- AgCdNaS2 (P3m1): CAM-B3LYP theoretical Eg 3.66 eV
- Mg2S2SeTeZn2 (Pmm2), 1:1 superlattice: r²SCAN atomic volume 24.2 A^3/atom
- Sr3CaAg2Sb2 (P-4m2): r²SCAN formation enthalpy -0.79 eV atom⁻¹
- CuPdSn (I4/mmm): MACE-MPA-0 (machine-learned potential) bulk modulus 104 GPa
- pyrite-type O2Ru: r²SCAN N(E) within ~0.4 eV of EF 0.508 states/eV per atom
- Cd3Hg3S4Se2 (P1), 1:1 superlattice: r²SCAN (remark: doubtful: two programs disagree under PBEsol) atomic volume 26.9 A^3/atom
- wurtzite CdTe: r²SCAN unit-cell edge length a 4.632 Å, lattice parameter c 7.597 Å, mass density 5.647 g/cc, average nearest-neighbor distance 2.839 Å, mean Cd–neighbor distance (4 nearest neighbors) 2.841 Å [measured: a = 4.57, c = 7.47 Å (hexagonal), density 5.9 g/cm³ (wurtzite, 300 K)]
- α-MnSe: PET-OMat-S (machine-learned potential) (remark: not the ground state) atomic volume 19.9 A^3/atom [measured: volume 20.66 Å³/atom (diffraction)]
- Ca2Sn4Se3S3 (P2/c), 2 + 2 superlattice: PET-MAD-S 1.6 (machine-learned potential) formation enthalpy -1.04 eV atom⁻¹
- CuLiRu2Sc4 (P4/nmm), 2:2 superlattice: PET-OMat-S (machine-learned potential) bulk modulus 98 GPa
- CdMgSe4Zn2 (Pmm2): HSE formation enthalpy -0.97 eV atom⁻¹
- Co2Ni3Pt3Al4 (Pc), 2 + 2 superlattice: PET-OMat-S (machine-learned potential) Hill-averaged shear modulus GH 68.65 GPa, E_Hill 181.3 GPa, ν (Hill average) 0.321, polycrystalline longitudinal elastic wave velocity vl 4.995 km/s, transverse acoustic velocity vT in polycrystalline form 2.566 km/s, θD from elastic constants 362.9 K
- rutile O2Sn (P4_2/mnm): r²SCAN electron effective mass m* 0.21 m0 [measured: electron mass 0.3 m_e (density-of-states)]
- LiCa2CuO4 (P4/mmm): BEEF-vdW electron effective mass m* 1.23 m0
- Al2Co2Ga (P-3m1): SevenNet-l3i5 (machine-learned potential) c44 70.16 GPa, ω_max(Γ) of the simulation cell 379.9 cm⁻¹, ν (Hill average) 0.299, polycrystalline longitudinal elastic wave velocity vl 6.510 km/s, transverse acoustic velocity vT in polycrystalline form 3.488 km/s, θD from elastic constants 484.9 K
- AlGaTe3 (Imm2), 1 + 1 superlattice: HSE strong-absorption edge at α = 10 × 10⁴ cm⁻¹ 3.138 eV, optical reflectance for 589 nm light 22.39 %, index of refraction at 589 nm 2.796, imaginary refractive index (589 nm) 0.043, index of refraction at 193 nm 1.820, imaginary refractive index (193 nm) 2.199